{"compound": "Zn₂CdS₂Se", "space_group": "P3m1, no. 156", "method": "r2SCAN+SOC", "average volume per atom [Å³/atom]": 18.4}
{"compound": "CdZnSeTe", "space_group": "P3m1", "method": "HSE06", "calculated band gap E_g [eV]": 0.97}
{"compound": "Sr₃PbSe₄", "space_group": "P4/mmm, no. 123", "system": "+0.5% biaxial strain in the (001) plane", "method": "r2SCAN", "ε_∞ (isotropic average)": 6.751, "direction-averaged n(0)": 2.598}
{"compound": "Mg₂SnPbPAs₃", "space_group": "P1, no. 1", "method": "optB86b-vdW", "average volume per atom [Å³/atom]": 28.1}
{"compound": "Rh5Zn", "space_group": "P4/mmm", "system": "+2.4% biaxial strain in the (001) plane, other dimensions held", "method": "rVV10", "N(E) within ~0.2 eV of E_F [states/eV per atom]": 1.519, "E_strained − E_unstrained [meV per atom]": 22.49, "half-trace of the in-plane stress tensor (compression negative) [GPa]": 9.781}
{"compound": "Sc2HfN3", "space_group": "P-3m1", "method": "HSE06", "formation enthalpy [eV per atom]": -2.04}
{"compound": "YMgB₄", "space_group": "P6/mmm, no. 191", "system": "2 + 2 superlattice", "method": "r2SCAN", "average volume per atom [Å³/atom]": 10.8}
{"compound": "Ni₅Al₃", "space_group": "Cmmm, no. 65", "method": "r2SCAN+rVV10", "N(E) within ~0.2 eV of E_F [states/eV per atom]": 0.469}
{"compound": "BaSbAsO₆", "space_group": "P312, no. 149", "method": "PBEsol", "ε_s": 10.8}
{"compound": "La₂IrAg", "space_group": "P4/mmm, no. 123", "method": "PBEsol", "Debye temperature from elastic wave velocities [K]": 178.1}
{"compound": "ordered Na₀.₅Li₁.₅BF₅", "space_group": "C2/m, no. 12", "system": "+1% biaxial strain in the (001) plane", "method": "HSE06", "average volume per atom [Å³/atom]": 11.2}
{"compound": "Hf2VSi2Ge", "space_group": "Cmmm", "method": "HSE06", "N(E) within ~0.2 eV of E_F [states/eV per atom]": 0.411}
{"compound": "PtAl3", "space_group": "P21/m", "method": "PBEsol", "N(E) within ~0.2 eV of E_F [states/eV per atom]": 0.314}
{"compound": "K2NiF4-type rubidium tetrafluorozincate", "space_group": "I4/mmm, no. 139", "method": "HSEsol", "calculated minimum vertical band gap [eV]": 7.755}
{"compound": "MgZn₂SeTe₂", "space_group": "P3m1, no. 156", "system": "+3.6% uniaxial strain along [0001]", "method": "revTPSS", "average volume per atom [Å³/atom]": 28.4}
{"compound": "Ta3Ru4Cu", "space_group": "Pmmm", "method": "MACE-MPA-0 (machine-learned potential)", "formation enthalpy [eV per atom]": -0.32}
{"compound": "scandium fluoride", "space_group": "Pm-3m, no. 221", "experiment": "volume = 16.15 Å³/atom (300 K, diffraction)", "method": "LDA", "average volume per atom [Å³/atom]": 15.7}
{"compound": "ordered Ge₀.₂₅Sn₀.₇₅", "space_group": "I-42d, no. 122", "method": "r2SCAN", "average volume per atom [Å³/atom]": 31.9}
{"compound": "Hf₂MoNi", "space_group": "P4/mmm, no. 123", "system": "on the lattice of Hf2MoPd", "method": "LDA", "N(E) within ~0.2 eV of E_F [states/eV per atom]": 0.861, "average electron speed at the Fermi level [10⁵ m/s]": 3.549}
{"compound": "ordered Ga₀.₅Al₀.₅As", "space_group": "P3m1, no. 156", "system": "+1.5% biaxial strain in the (0001) plane", "method": "r2SCAN+D3(BJ)", "average volume per atom [Å³/atom]": 23.1}
{"compound": "AgCu₂Ga", "space_group": "P-6m2, no. 187", "method": "mBEEF", "formation enthalpy [eV per atom]": 0.00}
{"compound": "MgSnZn₃O₅", "space_group": "Imm2, no. 44", "method": "SevenNet-l3i5 (machine-learned potential)", "remark": "without LO-TO splitting", "ω_max(Γ) [cm^-1]": 530}
{"compound": "ordered Hg₀.₈Zn₀.₂Se₀.₄Te₀.₆", "space_group": "R3m, no. 160", "method": "r2SCAN", "lowest ω_opt(Γ) (< 0 if imaginary) [cm^-1]": 16.21}
{"compound": "CsZnSb", "space_group": "P-6m2, no. 187", "method": "PET-MAD-S 1.6 (machine-learned potential)", "elastic stiffness coefficient c44 [GPa]": 12.30, "Hill-averaged Poisson ratio": 0.204, "aggregate compressional wave velocity V_P [km/s]": 3.205, "isotropic aggregate V_S [km/s]": 1.954, "Debye temperature from elastic wave velocities [K]": 194.0}